compound & symmetry & case & functional & remark & result & measured \\
\hline
Ti2P4Se & P-6m2 & - & PW91 & - & electronic density of states near the Fermi level (within about 0.2 eV) 0.624 states/eV per atom & - \\
Sn$_{2}$SbAuTe$_{5}$ & P3m1, #156 & - & DFT (PBEsol) & - & electronic density of states near the Fermi level (within about 0.2 eV) 0.613 states/eV per atom & - \\
LiPF$_{4}$ & P$\bar{4}$3m, #215 & - & DFT (PBEsol) & - & heat of formation -2.08 eV atom⁻¹ & - \\
Mn$_{2}$NiGaN & P4/mmm, #123 & - & DFT (PBEsol) & - & heat of formation -0.37 eV atom⁻¹ & - \\
Mn2V4Si5 & Ibam & - & DFT (PBE) & - & total magnetic moment per atom 0.00 μB per atom & - \\
MoSSe & P6$_{3}$mc, #186 & under uniaxial strain of +1.6% in the [1$\bar{1}$00] direction & DFT-LDA & - & calculated direct band gap 1.572 eV & - \\
Li4CuFeO4 & P2/m & - & r²SCAN+rVV10 & - & electronic density of states near the Fermi level (within about 0.2 eV) 0.322 states/eV per atom; spin polarisation near the Fermi level -30.74 %; largest atomic spin magnetic moment 2.541 μ_B & - \\
WMoS2Te2 & P-6m2 & - & rVV10 & - & heat of formation -0.39 eV atom⁻¹ & - \\
SnMgO2 & - & sheet, +1.5% uniaxial strain along a shortest lattice vector & DFT (PBE) & - & calculated direct band gap 3.064 eV & - \\
MnNiH$_{4}$ & Cmmm, #65 & - & DFT (PBE) & - & ρ 4.724 g/cm^3; mean NN distance 1.677 Å; a 5.562 Å; b 5.581 Å; c-axis lattice parameter 2.665 Å; average H-site bond length (3 nearest neighbors) 1.710 Å & - \\
ZrSn$_{3}$S$_{8}$ & R$\bar{3}$m, #166 & under uniaxial strain of +0.8% in the [0001] direction & WC & - & electron band mass 0.53 m0 & - \\
rock salt SiC & - & - & DFT (PBEsol) & without LO-TO splitting & top zone-centre optical mode 422 1/cm & SiC (3-layer polytype, F-43m): highest zone-centre phonon = 795 cm⁻¹ (Raman) \\
Ca$_{2}$TiZrO$_{6}$ & P4/mmm, #123 & pressurized to 4 GPa & DFT (PBEsol) & - & calculated VBM–CBM gap 2.43 eV & - \\
MnCoP & Pnma, #62 & - & DFT-LDA & - & total magnetic moment per atom 0.99 μB per atom & net moment = 1.01 μB/atom (from the magnetisation) \\
TiSeN2S & I-4m2 & - & DFT (PBEsol) & - & average volume per atom 14.1 Å³ per atom & - \\
layered LiTiO$_{2}$ & R$\bar{3}$m, #166 & under uniaxial strain of +0.8% in the [1$\bar{1}$00] direction & DFT (PBEsol) & - & mean lateral strain ε$_{lat}$ -0.168 % & - \\
Ag$_{2}$PdSn & P3m1, #156 & - & DFT-LDA & - & average volume per atom 17.5 Å³ per atom & - \\
ZnCl2 & R-3m & at 1 GPa & PBE+D3(BJ) & - & a 3.532 Å; c-axis lattice parameter 17.03 Å; ρ 3.690 g/cm^3; mean NN distance 2.458 Å; shortest center-to-vertex distance in the Zn coordination polyhedron 2.458 Å; distance from zinc to the furthest atom in its first coordination sphere 2.458 Å & ZnCl2 (tetragonal) at ambient pressure: density = 2.907 g/cm³ \\
HfNb$_{2}$N$_{3}$ & I4/mmm, #139 & +0.5% equibiaxial strain in (110) & r2SCAN meta-GGA & - & electronic density of states near the Fermi level (within about 0.2 eV) 0.309 states/eV per atom; strain-induced change in total energy 1.151 meV/atom; average in-plane stress (tensile positive) 3.271 GPa & - \\
K$_{2}$ZrMoS$_{6}$ & P4/mmm, #123 & pressurized to 6 GPa & DFT-LDA & doubtful & electronic density of states near the Fermi level (within about 0.2 eV) 0.431 states/eV per atom & - \\
TaMoAs$_{2}$I$_{2}$ & Cm, #8 & - & PBE+D3(BJ) & doubtful & electronic density of states near the Fermi level (within about 0.2 eV) 0.384 states/eV per atom & - \\
H2HgGeO4 & Pmc21 & - & SCAN & - & harmonic mean of the directional hole effective masses 1.773 m0 & - \\
Li2TaNbO6 & C2 & +1.2% uniaxial strain along [010] & SevenNet-l3i5+D3(BJ) (machine-learned potential) & - & average volume per atom 12.0 Å³ per atom & - \\
AlB$_{3}$N$_{4}$ & Pmm2, #25 & pressurized to 0.5 GPa & DFT-LDA & - & harmonic mean of the directional hole effective masses 1.154 m0 & - \\
GeSi$_{7}$ & Pm, #6 & - & DFT (PBEsol) & - & shortest center-to-vertex distance in the Si coordination polyhedron 2.339 Å; distance from silicon to the furthest atom in its first coordination sphere 2.406 Å & - \\
vacancy-ordered double perovskite Rb$_{2}$SnCl$_{6}$ & - & - & DFT (PBEsol) & doubtful & harmonic mean of the directional hole effective masses 1.416 m0 & - \\
rhombohedral Sb & - & (10$\bar{1}$0) biaxial strain, ε$_{∥}$ = -2.25%, ε$_{⊥}$ = 0 & DFT (PBEsol) & doubtful & strain-induced change in total energy 10.90 meV/atom & - \\
ScHO$_{2}$ & Cmc2$_{1}$, #36 & pressurized to 4 GPa & HSE06 hybrid DFT & - & calculated VBM–CBM gap 6.25 eV & - \\
θ-Al$_{2}$O$_{3}$ & C2/m, #12 & -3% equibiaxial strain in (001) & rigid-ion Morse (force field) & - & strain-induced change in total energy 12.70 meV/atom; average in-plane stress (tensile positive) -6.044 GPa & - \\
Ti$_{2}$Ni$_{2}$GeSi$_{3}$ & Pm, #6 & - & DFT (PBE) & - & electronic density of states near the Fermi level (within about 0.2 eV) 0.626 states/eV per atom & - \\
Pt$_{2}$STe & - & 2D form & DFT-LDA & - & lowest optical-branch frequency at the BZ center (negative for an imaginary mode) 105.7 1/cm & - \\
Bi5SbS9 & - & sheet & optB88-vdW & doubtful & EA 5.39 eV & - \\